First-principles data

Ba2PtCoSb2 in P-6m2 by HSE06 (remark: doubtful; without LO-TO splitting) → highest optical phonon frequency at Γ 196 cm-1
In₈CoLa₂ in #123 by SevenNet-l3i5 (machine-learned potential) → volume per atom 25.3 Å3/atom
Tl₂BaO₄ in #63, +1.5% strain applied along the [001] axis by PET-OMAD-S (machine-learned potential) → elastic strain energy 1.001 meV atom⁻¹, stress along the uniaxial loading direction (positive for tension) 1.356 GPa
C14H12Cl6Si2 in P-1, at 0.5 GPa by HSE06+D3 → volume per atom 13.0 Å3/atom; vs experimental value: C14H12Cl6Si2 (P-1) at ambient pressure: volume = 13.78 Å³/atom (293 K, diffraction)
AlAu₂AsSe₄ in #82 by HSE06 → calculated VBM–CBM gap 1.36 eV
CoTi₂Si₂ in #127 by HSE12+SOC → volume per atom 13.3 Å3/atom
Al₂CoIr in #123, +3% equibiaxial strain in (001) by SCAN → near-Fermi-level density of states (DOS, window half-width ≈ 0.2 eV) 0.224 states/eV per atom, mean Fermi speed 6.182 10⁵ m/s, spin polarisation of the electronic states near the Fermi level 25.17 %, largest local spin magnetic moment μ_spin 0.653 Bohr magnetons
InGaS2 in P3m1 by PBEsol+D3(BJ) → hole effective mass mh* harmonically averaged over directions 0.386 m0